First-principles data

Compound	Space group	System	Method	Remark	Result	experiment
orthorhombic Cs3LuAs2	Ibam, no. 72	-	r²SCAN	-	ΔHf -0.86 eV per atom	-
tetragonal Mg6Zn5Ga2Sb2O18F2	I-4, no. 82	(110) face	r²SCAN	-	surface energy σ 1.53 J m⁻²	-
orthorhombic Li2CuO2	Immm, no. 71	-	r2SCAN+U	-	largest atom-resolved magnetic moment 0.66 μB; magnetization 0.00 T; energy of the lowest non-ferromagnetic order relative to the ferromagnetic state -3 meV per magnetic atom	ordered moment = 0.963 μB (orthorhombic Immm, single crystal, for Cu, 2 K, single-crystal neutron diffraction), saturation moment per atom = 0.198 μB (single crystal, in a saturating field, 1.45 K, pulsed-field magnetization to 60 T)
triclinic Ti16Ge8O47Se	P1, no. 1	-	HSE	-	average volume per atom 19.7 Å3/atom	-
hexagonal BaIr2In9	P6/mmm, no. 191	-	r²SCAN	-	total magnetic moment per atom 0.00 μ_B/atom	-
monoclinic AgMgInSe3	Cm, no. 8	neutral Ag-site vacancy	r2SCAN+rVV10	-	ΔM_tot per vacancy 0.00 μB	-
monoclinic Tl2Ge2O7	C2/m, no. 12	-	r²SCAN	no self-trapped carrier was found	self-trapping energy EST for electrons 0.00 eV	-
triclinic HgVO3	P-1, no. 2	-	r2SCAN+rVV10	-	density 7.09 g/cm3; decomposition energy (negative if stable) -22 meV/atom; cohesive energy Ec 4.76 eV per atom	-
monoclinic Y2ThNi2	C2/m, no. 12	(10-1) face, non-spin-polarized	r²SCAN	-	vacuum work function 2.69 eV	-
Mg63Zn8GeN48	P3	-	r²SCAN	-	decomposition energy (negative if stable) 71 meV/atom	-
PtGe3O8	P-421m	-	r²SCAN	-	G 129 GPa; tensile modulus 332 GPa	-
hexagonal Si9N11	P6/m, no. 175	-	r²SCAN	-	surface energy weighted by Wulff facet area fractions 1.36 J m⁻²; proportion of the equilibrium particle surface occupied by the dominant facet type 78 %; flatness of the Wulff polyhedron 1; elongation of the Wulff shape 2.37; ECS sphericity 0.83; formation energy of a 5 nm nanoparticle -0.963 eV per atom	-
tetragonal Pt5Cu3P2	I4/mmm, no. 139	-	r²SCAN	-	density 14.07 g/cm3; decomposition energy (negative if stable) 134 meV/atom; cohesive energy Ec 4.92 eV per atom; electronic DOS g(EF) 0.58 per eV per atom	-
tetragonal RbTi2W5Bi	P4/nmm, no. 129	-	r2SCAN+rVV10	-	average volume per atom 21.5 Å3/atom	-
triclinic NaCd11Zn11BO24	P1, no. 1	-	B3LYP	-	total magnetic moment per atom 0.00 μ_B/atom	-
monoclinic SnIrBr5	P21, no. 4	-	r²SCAN	-	total magnetic moment per atom 0.00 μ_B/atom	-